{"formula": "Li₂ZnO₂", "sg": "#164", "xc": "GGA-PBEsol", "density [g/cm³]": 4.271, "mean distance to the nearest neighbour [Å]": 1.962, "lattice constant a [Å]": 3.128, "lattice constant c [Å]": 5.106, "mean distance from the Zn site to its 6 nearest neighbours [Å]": 2.180}
{"formula": "NbFeN₂", "sg": "#115", "xc": "GGA-PBEsol", "remark": "doubtful", "density [g/cm³]": 6.644, "mean distance to the nearest neighbour [Å]": 1.894, "lattice constant a [Å]": 3.227, "lattice constant c [Å]": 4.244, "mean distance from the Nb site to its 4 nearest neighbours [Å]": 2.016}
{"formula": "CsAuAgCl3", "sg": "Ama2", "xc": "GGA-PBE", "density [g/cm³]": 4.307, "mean distance to the nearest neighbour [Å]": 2.662, "lattice constant a [Å]": 6.223, "lattice constant b [Å]": 14.36, "lattice constant c [Å]": 9.392, "mean distance from the Ag site to its 2 nearest neighbours [Å]": 2.549}
{"formula": "CdSn₃O₄", "sg": "#8", "xc": "GGA-PBE", "density [g/cm³]": 6.061, "mean distance to the nearest neighbour [Å]": 2.161, "lattice constant a [Å]": 14.08, "lattice constant b [Å]": 3.334, "lattice constant c [Å]": 6.536, "β of the conventional cell [°]": 108.0}
{"formula": "GaS", "sg": "P63/mmc", "case": "started as NiAs type", "xc": "PBE+D3(BJ)", "density [g/cm³]": 4.744, "mean distance to the nearest neighbour [Å]": 2.618, "lattice constant a [Å]": 3.572, "lattice constant c [Å]": 6.449, "shortest distance from Ga to another atom [Å]": 2.618, "lab value": "GaS (hexagonal, P63/mmc): density = 3.75 g/cm³"}
{"formula": "LiScCu₂O₄", "sg": "#123", "xc": "GGA-PBE", "density [g/cm³]": 4.789, "mean distance to the nearest neighbour [Å]": 2.027, "lattice constant a [Å]": 3.770, "lattice constant c [Å]": 5.929, "mean distance from the Cu site to its 4 nearest neighbours [Å]": 1.902}
{"formula": "PtRuNi₂Si₄", "sg": "#6", "xc": "GGA-PBEsol", "density [g/cm³]": 8.377, "mean distance to the nearest neighbour [Å]": 2.333, "lattice constant a [Å]": 5.488, "lattice constant b [Å]": 3.151, "lattice constant c [Å]": 6.027, "β of the conventional cell [°]": 90.06}
{"formula": "Sb3V3N8", "sg": "Pm", "xc": "GGA-PBE", "density [g/cm³]": 4.348, "mean distance to the nearest neighbour [Å]": 1.881, "lattice constant a [Å]": 7.930, "lattice constant b [Å]": 3.223, "lattice constant c [Å]": 9.433, "β of the conventional cell [°]": 93.52}
{"formula": "AlGaNAs", "sg": "#187", "xc": "PBE+D3(BJ)", "density [g/cm³]": 3.879, "mean distance to the nearest neighbour [Å]": 2.137, "lattice constant a [Å]": 3.701, "mean distance from the Ga site to its 3 nearest neighbours [Å]": 2.137}
{"formula": "PtPb", "sg": "P63/mmc", "xc": "GGA-PBEsol", "density [g/cm³]": 15.22, "mean distance to the nearest neighbour [Å]": 2.786, "lattice constant a [Å]": 4.304, "lattice constant c [Å]": 5.470, "mean distance from the Pb site to its 6 nearest neighbours [Å]": 2.837, "lab value": "a = 4.26, c = 5.47 Å (diffraction)"}
{"formula": "Hf₂TiNb₂N₅", "sg": "#160", "xc": "GGA-PBEsol", "density [g/cm³]": 10.34, "mean distance to the nearest neighbour [Å]": 2.181, "lattice constant a [Å]": 3.107, "lattice constant c [Å]": 38.08, "mean distance from the Ti site to its 6 nearest neighbours [Å]": 2.147}
{"formula": "GaIn2", "sg": "P-3m1", "xc": "GGA-PBEsol", "density [g/cm³]": 7.137, "mean distance to the nearest neighbour [Å]": 3.128, "lattice constant a [Å]": 3.192, "lattice constant c [Å]": 7.894, "mean distance from the In site to its 12 nearest neighbours [Å]": 3.224}
{"formula": "W₂S₃Se", "sg": "#164", "xc": "PBE+D3(BJ)", "density [g/cm³]": 8.348, "mean distance to the nearest neighbour [Å]": 2.430, "lattice constant a [Å]": 3.184, "lattice constant c [Å]": 24.60}
{"formula": "Li2NbSbSe6", "sg": "R-3", "xc": "GGA-PBEsol", "density [g/cm³]": 5.339, "mean distance to the nearest neighbour [Å]": 2.568, "lattice constant a [Å]": 6.554, "lattice constant c [Å]": 17.62, "mean distance from the Sb site to its 8 nearest neighbours [Å]": 2.821}
{"formula": "Na₂GeO₂", "sg": "#19", "xc": "GGA-PBEsol", "density [g/cm³]": 3.389, "mean distance to the nearest neighbour [Å]": 2.033, "lattice constant a [Å]": 4.982, "lattice constant b [Å]": 6.367, "lattice constant c [Å]": 9.303, "mean distance from the Ge site to its 3 nearest neighbours [Å]": 1.874}
{"formula": "Na₂ZnPbO₄", "sg": "#20", "xc": "GGA-PBEsol", "density [g/cm³]": 5.069, "mean distance to the nearest neighbour [Å]": 2.050, "lattice constant a [Å]": 8.047, "lattice constant b [Å]": 8.241, "lattice constant c [Å]": 7.558, "mean distance from the Pb site to its 4 nearest neighbours [Å]": 2.082}